First-principles data

When tetragonal Fe (I4/mmm) is calculated with PBE, the unit cell dimension a is 2.419 Å and the lattice constant c is 3.683 Å. When aluminum replacing silicon (Al_Si) (next to 2 Ge, 1 Ir and 5 Ni) in monoclinic IrNi₃GeSi₃ (Pm) (1 in 12) is calculated with PBEsol, the unit cell dimension a is 5.258 Å, the b-axis length is 3.368 Å, the lattice constant c is 5.798 Å, the mean distance between the dopant and its 8 nearest neighbours is 2.535 Å and the volume change per atom is 0.337 %. When Sc2ZrAs2Se2 (Pmmm) is calculated with LDA, the unit cell dimension a is 5.291 Å, the b-axis length is 5.311 Å and the lattice constant c is 5.319 Å. When tetragonal NbW₄ (I4/mmm) is calculated with r2SCAN, the unit cell dimension a is 3.192 Å and the lattice constant c is 16.02 Å. We ran r2SCAN on zirconium replacing tungsten (Zr_W) (next to 1 Ge and 9 Si) in orthorhombic W₃GeSi₅ (Fmm2) (1 in 9) and found that its unit cell dimension a is 4.596 Å, its b-axis length is 13.79 Å, its lattice constant c is 7.948 Å, its mean distance between the dopant and its 10 nearest neighbours is 2.691 Å and its volume change per atom is 2.216 %. We ran LDA on Cd substituting for Bi in Ag3Bi (Pm-3m) (1 in 8) and found that its unit cell dimension a is 4.215 Å, its mean distance between the dopant and its 12 nearest neighbours is 2.906 Å and its volume change per atom is -1.505 %. We ran r2SCAN on monoclinic NiNbO₄ (P2/c) and found that its unit cell dimension a is 4.524 Å, its b-axis length is 5.434 Å, its lattice constant c is 5.028 Å, its density is 5.809 g cm⁻³, its mean distance to the closest neighbouring atom is 1.888 Å and its interaxial angle β in the conventional cell is 94.18 degrees. When copper replacing lithium (Cu_Li) in tetragonal LiFeP (P4/nmm) (12.5% Cu) is calculated with r2SCAN, the unit cell dimension a is 3.662 Å, the lattice constant c is 5.743 Å, the mean distance between the dopant and its 9 nearest neighbours is 2.704 Å and the volume change per atom is -2.159 %. We ran PBE on monoclinic Hf₆C₅ (C2/m) and found that its unit cell dimension a is 5.700 Å, its b-axis length is 9.851 Å, its lattice constant c is 5.701 Å, its density is 12.45 g cm⁻³, its mean distance to the closest neighbouring atom is 2.247 Å and its interaxial angle β in the conventional cell is 109.5 degrees. We ran PBE on zinc replacing copper (Zn_Cu) in rhombohedral InCu₃O₂ (R3̄m) (1 in 12) and found that its unit cell dimension a is 5.951 Å, its lattice constant c is 9.719 Å, its mean distance between the dopant and its 2 nearest neighbours is 1.993 Å and its volume change per atom is -0.452 %. When cubic AlF₃ is calculated with PBEsol, the unit cell dimension a is 3.626 Å, the density is 2.925 g cm⁻³, the mean distance to the closest neighbouring atom is 1.813 Å and the average distance from Al to its 6 nearest neighbors is 1.813 Å. When AlF3 (R-3c) is measured, the density is 3.07 g/cm³ (288 to 298 K). When O substituting for N (site 1 of 4) in HfTi2N3 (P-3m1) (4.17% O) is calculated with PBE, the unit cell dimension a is 3.084 Å, the lattice constant c is 15.05 Å, the mean distance between the dopant and its 6 nearest neighbours is 2.271 Å and the volume change per atom is 0.138 %. We ran r2SCAN on chlorine replacing fluorine (Cl_F) in LiF (1 in 27) and found that its unit cell dimension a is 4.049 Å, its mean distance between the dopant and its 6 nearest neighbours is 2.218 Å and its volume change per atom is 4.503 %. We ran PBEsol on cubic FePtNi₆ (Fm3̄m) and found that its unit cell dimension a is 7.098 Å. We ran PBE on rhombohedral ordered InP₀.₈As₀.₂ (R3m) and found that its unit cell dimension a is 4.246 Å, its lattice constant c is 51.98 Å, its density is 4.744 g cm⁻³, its mean distance to the closest neighbouring atom is 2.588 Å and its closest atom–atom distance is 2.579 Å. When tin replacing molybdenum (Sn_Mo) (site 2 of 3) in trigonal TaMoN₂ (P3) (1 in 9) is calculated with r2SCAN, the unit cell dimension a is 5.191 Å, the lattice constant c is 5.817 Å, the mean distance between the dopant and its 6 nearest neighbours is 2.253 Å and the volume change per atom is 1.827 %. We ran PBEsol on tellurium replacing phosphorus (Te_P) in rhombohedral TaNbMoP₃ (R3) (1 in 12) and found that its unit cell dimension a is 5.705 Å, its lattice constant c is 9.880 Å, its mean distance between the dopant and its 6 nearest neighbours is 2.639 Å and its volume change per atom is 2.959 %. When cubic Mo₃Al₂C (P4₁32) is calculated with PBEsol, the unit cell dimension a is 6.825 Å. Experimentally, it has a = 6.867 Å (beta-Mn (A13) type, cubic, X-ray diffraction). When orthorhombic Ge₂Si (Imma) is calculated with PBEsol, the unit cell dimension a is 3.958 Å, the b-axis length is 3.963 Å and the lattice constant c is 16.77 Å. We ran PBEsol on TiW2CN2 (P-6m2) and found that its unit cell dimension a is 2.866 Å and its lattice constant c is 8.368 Å. We ran PBE on FeCo3PtNi3 (P4mm) and found that its unit cell dimension a is 3.613 Å, its lattice constant c is 7.160 Å, its density is 10.73 g cm⁻³, its mean distance to the closest neighbouring atom is 2.515 Å and its average distance from Pt to its 12 nearest neighbors is 2.573 Å. When trigonal HfZrS₂Se₂ (P3m1) is calculated with PBE+D3(BJ), the unit cell dimension a is 3.676 Å and the lattice constant c is 11.81 Å. We ran PBE on WGeSi (Cmmm) and found that its unit cell dimension a is 4.653 Å, its b-axis length is 8.074 Å, its lattice constant c is 4.651 Å, its density is 10.82 g cm⁻³, its mean distance to the closest neighbouring atom is 2.651 Å and its closest atom–atom distance is 2.604 Å. When iron replacing palladium (Fe_Pd) (next to 3 Au, 2 In, 3 Pd and 3 Sn) in trigonal Pd₂AuInSn (P3m1) (1 in 12) is calculated with r2SCAN, the unit cell dimension a is 4.453 Å, the lattice constant c is 5.598 Å, the mean distance between the dopant and its 11 nearest neighbours is 2.792 Å and the volume change per atom is -0.489 %.